ordered Si<sub>0.5</sub>Ge<sub>0.25</sub>Sn<sub>0.25</sub> in No. 160, +0.8% uniaxial strain along [1-100] by rSCAN -> V/N 25 Å3/atom
Ge2Sb2SeSTe3 in Cm by r2SCAN -> V/N 30 Å3/atom
BaCoPO<sub>5</sub> in No. 5 by PBE+U -> magnetic moment 0.2 μ_B/atom
NaLaSn2O6 in Fm-3m, at 5 GPa by r2SCAN -> a 7.983 Å, calculated density 6.466 g/cm^3, avg. NN distance r<sub>NN</sub> 2.161 Å, min. Sn–1NN distance 1.996 Å, longest Sn bond length in the first coordination shell 1.996 Å, relative volume change -2.632 %
PtCoNi<sub>2</sub>Si<sub>4</sub> in No. 6 by r2SCAN -> density of electronic states g(E) within roughly 0.2 eV on either side of the Fermi level 0.270 states/eV per atom
ordered PbS<sub>0.5</sub>Se<sub>0.5</sub> in No. 166 by LDA (remark: doubtful: the gap is so narrow that the bands may be crossed or inverted) -> calculated band gap 0.0 eV; vs lab value: PbS0.5Se0.5 (alloy, Fm-3m): band gap = 0.33 eV (300 K)
IrPt3Si4 in Pm by WC -> density of electronic states g(E) within roughly 0.2 eV on either side of the Fermi level 0.246 states/eV per atom
In<sub>2</sub>AlP<sub>2</sub>As in No. 156, at 2 GPa by PBE (remark: without LO-TO splitting) -> maximum zone-center phonon frequency (no LO-TO splitting) 426 cm⁻¹
Ti3Se5Te in P3m1 by r2SCAN+D3(BJ) -> E<sub>form</sub> -1.2 eV per atom
HfZr<sub>2</sub>SiO<sub>8</sub> in No. 25 by PBEsol -> E<sub>form</sub> -3.1 eV per atom
Sc2AlGaO6 in R3, +3.6% biaxial strain in the (0001) plane, other dimensions held by PBE (remark: doubtful) -> longest O bond length in the first coordination shell 2.228 Å
HfSiC2 in P63mc by AM05 -> V/N 13 Å3/atom